Computed values

A (101) film of NiTi$_2$ (~14 Å thick ({310} of the parent cubic lattice)) was studied in DFT (r2SCAN), where its density of states within about 0.2 eV of the Fermi level equals 0.871 states/eV per atom.

Within r2SCAN+rVV10+SOC, Ga$_2$InRhSc$_4$ (11$\bar{2}$0) in R$\bar{3}$m, no. 166 (thickness t = 7.1 Å) is found to have a work function of 4.07 eV.

Within DFT (PBEsol), a neutral Au-on-Ga antisite in Ba5Au2Ga in I4/mcm (32-atom cell) is found to have a density of states within about 0.4 eV of the Fermi level of 0.988 states/eV per atom.

AlTi$_7$O$_{12}$ in P1, no. 1 was studied in PBEsol+DMFT, where its calculated band gap equals 0.00 eV.

Within r2SCAN+D3(BJ)-ATM, the neutral point defect V$_{N}$ (next to 1 In and 5 Y) in InScYN$_3$ in P4/nmm, no. 129 (relative to the pure elements, supercell of 48 atoms) (remark: doubtful) is found to have a defect formation energy of 3.43 eV.

Zr$_5$Te$_2$S$_2$ in C2/m, no. 12 was studied in DFT (r2SCAN), where its energy of formation equals -1.22 eV per atom.

Within r2SCAN-L, a (100) film of ZnAgHf (around 8 Å in thickness, indices relative to the ordered structure's axes, outermost Ag exchanged for Au) is found to have a density of states within about 0.2 eV of the Fermi level of 0.836 states/eV per atom.

Al3GaSbAs3 in R3m was studied in DFT (r2SCAN), where its longitudinal speed of sound in a polycrystal equals 5.429 km/s, its transverse speed of sound in a polycrystal equals 3.137 km/s and its elastic Debye temperature equals 357.4 K.

The neutral point defect V$_{Se}$ (site 4 of 7) in Pt$_3$Sn$_2$S$_3$Se$_7$ in P3m1, no. 156 (45-site supercell) was studied in r2SCAN+rVV10, where its mean outward shift of the defect site's first shell of neighbours equals -0.006 Å and its largest shift of a host atom equals 0.119 Å.

Within DFT (PBEsol), AgPd$_6$Mn$_2$ in C2/m, no. 12 (remark: not the ground state) is found to have an energy of formation of -0.12 eV per atom.

Within DFT (r2SCAN), the point defect Li$_{Na}$ in GaNaO$_2$ in I$\bar{4}$2d, no. 122 (substitution level 1/8) is found to have an onset of strong absorption (10 per μm) of 4.528 eV, a reflectance at 589 nm of 7.537 %, a refractive index at 589 nm of 1.757, an extinction coefficient at 589 nm of 0.000, a refractive index at 193 nm of 1.671 and an extinction coefficient at 193 nm of 0.622.

Ge-III was studied in DFT (r2SCAN), where its lattice constant a equals 5.946 Å, its lattice constant c equals 7.096 Å, its density equals 5.768 g/cm³, its mean distance to the nearest neighbour equals 2.484 Å and its mean distance from Ge to its 4 nearest neighbours equals 2.494 Å. Experimentally, Ge (P43212) has a = 5.93, c = 6.98 Å (st12) and a density of 5880 kg/m³ (γ, tP12, metastable, decompressed from high pressure).

Within MACE-MPA-0 (machine-learned potential), Al$_7$Cu$_3$Ni$_4$ in Amm2, no. 38 is found to have a bulk modulus of 153 GPa.

The point defect Ni$_{Pd}$ (site 3 of 3) in Pd$_5$Pt$_3$ in R$\bar{3}$m, no. 166 (substitution level 1/20) was studied in MACE-MPA-0 (machine-learned potential), where its substitution energy equals 0.00 eV.

FeCaO$_2$Cl (100) in C2/m, no. 12 (thickness t = 18.7 Å) was studied in DFT (PBEsol) (remark: not the ground state), where its work function equals 4.90 eV.

A (100) film of Co$_5$Cr (~7 Å thick ({110} of the parent cubic lattice), outermost Co replaced by Rh) was studied in DFT (r2SCAN) (remark: doubtful), where its work function equals 4.60 eV.

Within DFT (r2SCAN), MoYN$_3$ (110) in P2$_1$/m, no. 11 (thickness t = 8.9 Å) is found to have an electron affinity of 3.88 eV.

Within DFT (PBEsol), ScYCSe (11$\bar{2}$0) in R3m, no. 160 (thickness t = 8.9 Å) is found to have an ionization potential of 3.70 eV.

Within DFT (PBEsol), Mg6Sc6ZrTi2 in Fmmm is found to have a density of states within about 0.4 eV of the Fermi level of 0.924 states/eV per atom and an energy of mixing from Mg2Sc2Zr and Mg2Sc2Ti in the I4/mmm structure of 3.644 meV/atom.

Within SevenNet-0 (machine-learned potential), ThK$_4$O$_4$ in C2/m, no. 12 is found to have a volume of 21.9 Å³ per atom.

Within optB88-vdW, the point defect Bi$_{Te}$ (next to 4 Pb and 2 Sn) in SnPb$_3$Se$_2$Te$_2$ in P1, no. 1 (substitution level 1/8) is found to have a calculated gap between filled and empty levels of 0.000 eV.

AlScTe$_3$ in R$\bar{3}$, no. 148 was studied in DFT (PBEsol), where its volume equals 27.2 Å³ per atom.

Within EAM (force field), Al$_2$Mo$_3$W$_3$ in R32, no. 155 is found to have a lowest optical phonon at the zone centre (negative if imaginary) of 131.0 cm⁻¹.

Within hybrid DFT (HSE06), CdAg$_2$SiS$_3$Se in Cm, no. 8 is found to have a mean electron mass of 0.20 electron masses.

Within rVV10, the point defect Pb$_{V}$ (4-fold site) in beta-V$_2$O$_5$ in P2$_1$/m, no. 11 (substitution level 1/8) is found to have a net spin moment of the cell of 1 μB and a largest spin moment on one atom of 0.528 μB.

PtTa (110) in P4/nmm, no. 129 (thickness t = 11.8 Å) was studied in DFT (PBEsol), where its surface energy equals 2.23 J/m².

Within hybrid DFT (HSE06), Li2AlGaTeSe3 in P1 (remark: doubtful: it includes the strain energy of another functional's geometry) is found to have an energy of mixing from Li2AlGaTe4 and Li2AlGaSe4 in the Pc structure of 10.22 meV/atom.

Within rVV10, AlCaSi (110) in I4$_1$md, no. 109 (thickness t = 13.4 Å) is found to have a density of states within about 0.2 eV of the Fermi level of 0.383 states/eV per atom.

MoVC (11$\bar{2}$0) in P3m1, no. 156 (thickness t = 4.4 Å) was studied in HSEsol, where its calculated band gap equals 0.00 eV. Measurements on bulk MoVC (hexagonal) find a band gap of 0 eV (a metal, no gap).

The neutral point defect V$_{H}$ (site 2 of 5) in InNH$_5$OF$_4$ in P$\bar{1}$, no. 2 (24-site supercell) was studied in hybrid DFT (HSE06) (remark: doubtful), where its calculated widest gap near the Fermi level equals 3.999 eV.

Within DFT (r2SCAN), CsZnBr3 in C2/m is found to have a volume of 36.3 Å³ per atom.

BiSeI in P2$_1$/m, no. 11 was studied in LAK (remark: doubtful: it includes the strain energy of another functional's geometry), where its energy of formation equals -0.50 eV per atom. When BiSeI (Pnma) is measured, the formation enthalpy is -103 kJ/mol (at 298 K, by electromotive force measurements).